DFT results

Li3AlGa2S3Se3 [No. 8], (010) slab, 16.5 Å thin film by HSE06@PBE => calculated energy gap 2.00 eV
KAgO2 [P21/c], (010) surface, 5.6 Å film by DFT-PBEsol (remark: doubtful: the gap is so narrow that the bands may be crossed or inverted) => calculated energy gap 0.05 eV
InGaS3 [No. 8], (010) slab, 3.8 Å thin film by HSE06@PBE => calculated energy gap 3.29 eV; vs lab value: bulk InGaS3 (P61): band gap = 2.73 eV (imaging spectroscopic ellipsometry)
antifluorite dilithium telluride [No. 225], (111) slab, 14.9 Å thin film by HSE06@PBE => calculated energy gap 3.37 eV
MoSi2-type Hf2Cu [No. 139], (001) slab, 22.3 Å thin film by DFT-PBE => calculated energy gap 0.00 eV
Sc4InN5 [No. 139] by DFT-r2SCAN => calculated energy gap 0.62 eV
LiPd2Sb [No. 225], (110) slab, 6.8 Å thin film by DFT-PBE => calculated energy gap 0.00 eV
YNi2Rh3 [No. 65] by DFT-PBEsol => calculated energy gap 0.00 eV
TiSnS4 [No. 74], (110) slab, 5.0 Å thin film by DFT-HSE06 => calculated energy gap 1.60 eV
tantalum diboride, film, in (11-20) orientation,, thickness ≈ 9 Å, Mo substituted for the outermost Ta by PW91 => calculated energy gap 0.00 eV
GeSc2Te4 [No. 119] by DFT-PBE (remark: doubtful: so small a gap may close between the k-points) => calculated energy gap 0.02 eV
dirubidium carbonate [No. 193], (10-11) slab, 4.1 Å thin film by PBE0@PBE => calculated energy gap 4.88 eV